Computed values

## monoclinic Ni₃Mo₂O₈(TeO₃) [C2/m]
derived from displacements and Berry phases for the dielectric response (r²SCAN) results
mean polar phonon frequency: 253 cm⁻¹

## monoclinic Zr₄Al₂S [C2/m]
r²SCAN+rVV10, from the optical spectrum results
free-carrier plasma frequency ωp: 3.49 eV

## rhombohedral Sc₂N [R3̄m]
PBEsol results
shear modulus G: 60 GPa
Young modulus: 152 GPa

## monoclinic Tl₂Sn₂S₃ [C2/c]
HSE06 results
theoretical energy gap: 1.38 eV

## Pr4InGe3 [Pmm2]
r²SCAN results
V/N: 27.2 A^3/atom

## orthorhombic NiPtSi₂ [Pmc2₁], (102) surface plane, nonmagnetic calculation
r²SCAN results
surface energy per unit area: 1.61 J/m²

## cubic BaCu₃O₄ [Pm3̄n]
r²SCAN+U, at 300 K with vibrations results
V(300 K) from r2SCAN+U including phonons: 12.82 A^3/atom
measured: BaCu3O4 (Cmmm): volume 14.80 Å³/atom (diffraction)

## ZnSb2O6 [P42/mnm]
r²SCAN results
phononic thermal conductivity κph parallel to the crystallographic a axis at 300 K from the BTE at the r2SCAN level: 19.05 W/m-K
BTE-calculated b-direction phonon thermal conductivity κph at 300 K in r2SCAN: 19.05 W/m-K
κL along c at 300 K (r2SCAN-BTE): 20.03 W/m-K
phonon MFP at 50% of cumulative κL at 300 K from the Boltzmann transport equation with r2SCAN: 70.8 nm
average lattice thermal conductivity κL at 300 K without isotope scattering (Boltzmann transport equation, r2SCAN): 19.82 W/m-K
proportion of heat-carrying phonon scattering due to four-phonon interactions in an r2SCAN BTE calculation at 300 K: 5.6 %

## rhombohedral tin(IV) sulfide [R3̄m]
r²SCAN+rVV10 results
bulk elastic modulus: 36 GPa
measured: SnS2 (berndtite, P-3m1): bulk modulus 29 GPa (single crystal, linear P-V fit to 5 GPa, static compression)

## stannite CZSiS
r²SCANh results
high-frequency dielectric constant: 6.19
min ω_opt(Γ): 85 cm⁻¹
ω_max(Γ) with LO–TO splitting: 542 cm⁻¹

## G-phase Zr₆Co₁₆Ge₇
r²SCAN, with independent particles results
optical constant k of the film at 193 nm: 1.90
real part of the film's complex refractive index at 193 nm: 1.75

## orthorhombic Ni₃Cu₁₃ [Amm2]
r²SCAN results
ΔEf: 0.03 eV atom⁻¹

## trigonal Ba₃Lu₂MoO₉ [P3̄m1]
r²SCAN results
shear modulus G: 82 GPa
Young modulus: 206 GPa

## orthorhombic BaAu₂SnS₄ [I222]
r²SCAN+rVV10 results
ΔEf: -0.87 eV atom⁻¹

## tetragonal BaPtIn₃ [I4mm]
the bands' velocities (r²SCAN, with PBEsol's spin-orbit correction) results
unscreened free-carrier plasma energy (r2SCAN meta-GGA, any SOC correction included): 4.65 eV

## orthorhombic dimagnesium silicate [Cmc2₁]
r²SCAN0 results
magnetic moment per atom: 0.00 μB per atom

## spinel CuCr₂Se₄
r²SCAN results
highest magnetic moment on any atom: 2.86 Bohr magnetons
net magnetization: 0.44 T
modulus of the electron spin polarization P(EF): 52 %
FM stabilisation energy against the most favourable competing order: 38 meV per magnetic atom
measured: ordered moment 2.64 μB (single crystal, for Cr, polarized neutron diffraction), saturation moment per atom 0.706 μB (spinel, 4 K)

## double perovskite Ba₂CaMoO₆
HSE06 results
theoretical direct band gap: 3.51 eV
theoretical band gap in the presence of spin-orbit coupling: 3.45 eV

## orthorhombic ZnAlON [Pmc2₁]
HSE06+D3 results
magnetic moment per atom: 0.00 μB per atom

## rhombohedral MgCdTeS [R3m]
r²SCAN+rVV10 results
shear modulus G: 16 GPa
Young modulus: 43 GPa

## monoclinic Na₂ZnRhO₄ [P2/m]
r²SCAN results
crystallographic density Dx: 5.40 g/cm3
energy above the lowest-energy combination of other phases: 16 meV atom⁻¹
atomization energy per atom: 4.00 eV atom⁻¹

## FeGa2Al6 [P-1], wavelength: 555, thickness: 10
r²SCAN, from the optical spectrum results
free-carrier plasma frequency ωp: 4.31 eV

## orthorhombic NdIrGeSi [Cmcm]
r²SCAN results
ratio of the second-largest to the largest principal plasma energy: 0.93
solar absorptivity of a planar surface: 44 %
light transmittance τv of a layer of thickness 10 nm under daylight illumination: 34 %
−ε′/ε″ (633 nm): 0.00
R(633 nm): 48 %
variation of reflectance R with polarisation at 633 nm: 7 points

## rhombohedral Sc₄GeS₂ [R3̄m]
r²SCAN+rVV10, from the optical spectrum results
free-carrier plasma frequency ωp: 2.29 eV

## Nb4GaC2 [P63/mmc]
r²SCAN results
ΔEf: -0.61 eV atom⁻¹

## rhombohedral HfTiN₂ [R3̄m]
r²SCAN results
V/N: 10.6 A^3/atom

## monoclinic potassium trithiotellurite [P2₁/c]
HSE06 results
lattice contribution to the thermal conductivity at 300 K, maximum over all directions (Boltzmann transport, HSE06): 0.69 W/m-K

## monoclinic Sc₅Ge₂ [C2/c], (111) surface plane
r²SCAN results
work function φ: 2.95 eV

## monoclinic KGdCuO₃ [C2/m]
r²SCAN+U results
crystallographic density Dx: 5.92 g/cm3
energy above the lowest-energy combination of other phases: -16 meV atom⁻¹

## triclinic Ca₄Ti₃SnSi₄O₂₀ [P1̄]
r²SCAN results
crystallographic density Dx: 3.79 g/cm3
energy above the lowest-energy combination of other phases: 1 meV atom⁻¹
atomization energy per atom: 6.34 eV atom⁻¹

## monoclinic Ba₄NdIr₃O₁₂ [C2/m], (110) surface plane
r²SCAN results
surface energy per unit area: 0.99 J/m²

## Sr6Nb7O21 [R-3]
r²SCAN results
crystallographic density Dx: 5.54 g/cm3
energy above the lowest-energy combination of other phases: 4 meV atom⁻¹
atomization energy per atom: 6.52 eV atom⁻¹
total density of states (TDOS) at EF: 0.22 per eV per atom